Benchmark for BaMgF4 (Cmc21)

Band gap. Calculations give 9.31 eV with HSE, 6.78 eV with BLYP, 6.98 eV with vdW-DF3-opt2, 12.59 eV with DD-r²SCANH with spin-orbit coupling, 6.83 eV with revPBE, 8.00 eV with r²SCAN, 12.35 eV with DD-PBE0+SOC, 6.85 eV with GGA-PBE, 9.26 eV with HSEsol, 9.93 eV with PBE0, 11.59 eV with GW (G0W0@r²SCAN), 6.65 eV with LDA, 7.56 eV with MS2 and 6.99 eV with GGA-PBEsol. Measurements give 9.5 eV (optical gap, absorption onset from transmission and excitation spectra).

Polarization. Calculations give 8.2 μC/cm² with r²SCAN, at 0 K, by one route and 8.2 μC/cm² with r²SCAN. Measurements give 7.7 μC/cm² (spontaneous polarisation).

Poisson's ratio. Calculations give 0.28 with HSE, 0.282 with GGA-PBEsol, 0.272 with LDA, 0.262 with r²SCAN+D4, 0.284 with AM05, 0.279 with vdW-DF2, 0.26 with r²SCAN, 0.279 with PBE0, 0.261 with r²SCAN0, 0.29 with RPBE, 0.26 with LAK, 0.287 with GGA-PBE, 0.269 with HSE06+D3 and 0.281 with PBE+D3. In the lab it is 0.269 (orthorhombic, 293 K, Hill average of single-crystal constants, ultrasonic pulse).

Transverse speed of sound. Calculations give 2.74 km/s with r²SCAN. Measurements give 2.704 km/s (orthorhombic, 293 K, Hill average of single-crystal constants, ultrasonic pulse).

Debye temperature. Calculations give 372 K with r²SCAN. Measurements give 367.4 K (orthorhombic, 293 K, from elastic constants, Hill average of measured single-crystal constants, ultrasonic pulse).

Longitudinal speed of sound. Calculations give 4.84 km/s with r²SCAN. Measurements give 4.807 km/s (orthorhombic, 293 K, Hill average of single-crystal constants, ultrasonic pulse).